Simulation summary

[GW (G0W0 from HSE06)] chalcopyrite zinc germanium arsenide, under uniaxial strain of -2% in the [100] direction: computed lowest direct bandgap = 1.302 eV; vs experimental value: unstrained ZnGeAs2 (I-42d): band gap 1.15 eV
[PBEsol] Li2ThSnSe4 (space group P2/m), -2% biaxial strain in the (001) plane (remark: without LO-TO splitting): highest Γ-point phonon frequency = 253 cm-1
[LDA] NiFe₂Mn₂ (space group I4mm, no. 107) (remark: doubtful: it includes the strain energy of another functional's geometry): ΔH_f = 0.5 eV atom⁻¹
[GW (G0W0 from r²SCAN)] Al₃PAs₂ (space group P3m1, no. 156): computed lowest direct bandgap = 2.762 eV
[PBEsol] LaZnSbN (space group R3m), on the lattice of LaZnAsN: in-plane ρλ product = 14.14 10⁻¹⁶ Ω m², ρλ product along [001] = 24.84 10⁻¹⁶ Ω m²
[PBEsol] AlAuS₂ (space group R3̄m, no. 166): average electron effective mass = 0.29 m_0
[r²SCAN+D3(BJ)] PO₂ (space group Im3̄, no. 204) (remark: doubtful): computed band-gap energy = 3.7 eV
[r²SCAN] ZnTe (space group F-43m), +0.5% uniaxial strain along [111]: a-axis length = 6.120 Å, crystallographic density D_x = 5.593 g/cm3, mean nearest-neighbor separation = 2.649 Å, shortest Te–neighbor distance in the first coordination shell = 2.649 Å, maximum distance from Te to its first-shell neighbors = 2.654 Å, mean transverse normal strain = -0.111 %; vs experimental value: unstrained ZnTe (cubic, F-43m): a = 6.103 Å; unstrained ZnTe (zincblende, F-43m): density 5.7 g/cm³
[LDA] SrCdICl₃ (space group R3m, no. 160): computed lowest direct bandgap = 1.430 eV
[PBEsol on HSE06 bands with spin–orbit coupling] GeSi3 (space group Cmcm) (remark: doubtful): directionally averaged electron mobility at 300 K = 896.5 cm² V⁻¹ s⁻¹, mean mobility of electrons parallel to the strained plane at T = 300 K = 883.0 cm² V⁻¹ s⁻¹, μ_e at 300 K (⊥ strained plane) = 923.5 cm² V⁻¹ s⁻¹, p-type carrier mobility at 300 K (orientational average) = 968.3 cm² V⁻¹ s⁻¹, mean in-plane hole mobility at 300 K (plane of strain) = 931.7 cm² V⁻¹ s⁻¹, mobility of holes along the normal to the strained plane at T = 300 K = 1041 cm² V⁻¹ s⁻¹
[HSE06] In₄Co₂Fe (space group I4/mmm, no. 139) (remark: doubtful: the cell isn't fully relaxed): density of electronic states g(E) within roughly 0.4 eV on either side of the Fermi level = 0.330 states/eV per atom, spin polarization P close to the Fermi level = -18.79 %, maximum site-projected spin moment = 2.970 μ_B
[vdW-DF3-opt1] yttrium(III) selenide (space group C2/c, no. 15): volume = 28 Å³/atom